DFT results

Task: estimate the MACE-MPA-0 (machine-learned potential) result for the molybdenum tungsten oxide MoWO5 [I4mm, no. 107].
Answer: mean atomic volume 18.8 Å^3/atom

Q: What does GGA-PBE give for ZrMoN2 [R-3m] (remark: doubtful: it includes the strain energy of another functional's geometry)?
A: The E_form is -0.96 eV atom⁻¹.

Q: What does GGA-PBE give for the indium tin niobium oxide InSn2NbO6 [P4/mmm, no. 123] (using the InPb2NbO6 cell parameters)?
A: The conduction-band effective mass is 0.44 m_0.

Task: estimate the WC result for a freestanding sheet of tin monoselenide (biaxial strain ε∥ = -1%).
Answer: calculated Eg^dir 0.681 eV

Task: estimate the CHGNet 0.3.0 (machine-learned potential) result for matlockite PbFCl (biaxially strained by -0.75% in the (001) plane).
Answer: total energy per atom referenced to zero strain 0.404 meV/atom and mean in-plane normal stress in the tension-positive convention -0.344 GPa

Q: What does HSE give for a freestanding sheet of zinc gallium selenide?
A: The EA is 3.84 eV.

Q: What does PET-OMat-S+D3(BJ) (machine-learned potential) give for SnCaRb2IBr5 [Pmmm, no. 47] (remark: without LO-TO splitting)?
A: The highest-frequency Γ mode without LO–TO splitting is 219 cm-1.

Task: estimate the PET-OMat-S (machine-learned potential) result for ZnHgSTe [R3m, no. 160] (remark: without LO-TO splitting).
Answer: highest-frequency Γ mode without LO–TO splitting 292 cm-1

Q: What does GGA-PBEsol give for willemite-II silicon nitride?
A: The calculated Eg^dir is 4.129 eV.
Experimentally, Si3N4 (cubic spinel, Fd-3m) has a band gap of 4.8 eV (powder, soft X-ray absorption and emission spectroscopy).

Q: What does GFN1-xTB (tight binding) give for PbSn3Ge4Si4 [Cm, no. 8] (uniaxially strained by +1% along [010])?
A: The mean atomic volume is 26.6 Å^3/atom.

Task: estimate the r²SCAN result for lutetium pyrosilicate [P21/m, no. 11] (remark: without LO-TO splitting).
Answer: highest-frequency Γ mode without LO–TO splitting 1059 cm-1

Q: What does GGA-PBE give for the strontium zirconium ruthenium oxide Sr2ZrRuO6 [I4/m, no. 87] (uniaxially strained by +2.4% along [001])?
A: The density of states within about 0.2 eV of the Fermi energy is 0.264 states/eV per atom, the spin polarization P close to the Fermi level is -97.73 % and the maximum local spin moment is 1.336 Bohr magnetons.

Q: What does GGA-PBE give for intermetallic TiIn [Pm-3m, no. 221] (remark: doubtful)?
A: The net magnetic moment μ is 0.24 Bohr magnetons per atom.

Task: estimate the DFT-LDA result for SbFeO3 [R3m, no. 160].
Answer: frequency of the lowest Γ-point optical mode (negative values denote imaginary frequencies) 146.3 cm-1

Task: estimate the GGA-PBEsol result for the hafnium cobalt germanide Hf4Co7Ge6 [Im-3m, no. 229].
Answer: density of states within about 0.4 eV of the Fermi energy 0.448 states/eV per atom

Task: estimate the GGA-PBEsol result for ordered Ge0.125Si0.875 [Cm, no. 8].
Answer: frequency of the lowest Γ-point optical mode (negative values denote imaginary frequencies) 89.96 cm-1

Task: estimate the GGA-PBEsol result for LaIr3Ge2 [P6/mmm] (remark: without LO-TO splitting).
Answer: highest-frequency Γ mode without LO–TO splitting 272 cm-1

Q: What does rVV10 give for a freestanding sheet of HfSeTe?
A: The EA is 4.77 eV.

Task: estimate the GGA-PBEsol result for CdSn4S5 [I4/mmm] (+0.75% biaxial strain in the (001) plane).
Answer: mean atomic volume 23.4 Å^3/atom

Q: What does GW (G0W0 from PBE) give for t-zirconium dioxide?
A: The calculated bandgap is 5.49 eV.
Experimentally, it has a band gap of 5.8 eV (tetragonal).

Task: estimate the GGA-PBEsol result for SnGeSiN4 [Pm, no. 6] (remark: doubtful).
Answer: hole effective mass mh* harmonically averaged over directions 6.589 m_0

Q: What does DFT-LDA give for TiS2 [P63/mmc]?
A: The energy per atom referenced to the Fd-3m structure is 132.3 meV/atom.

Task: estimate the r²SCAN result for the hafnium niobium oxide HfNb3O8 [Immm, no. 71].
Answer: E_form -3.02 eV atom⁻¹

Task: estimate the GGA-PBE result for Ga2InPAs2 [P3m1, no. 156] (uniaxially strained by +1% along [11-20]).
Answer: frequency of the lowest Γ-point optical mode (negative values denote imaginary frequencies) 45.52 cm-1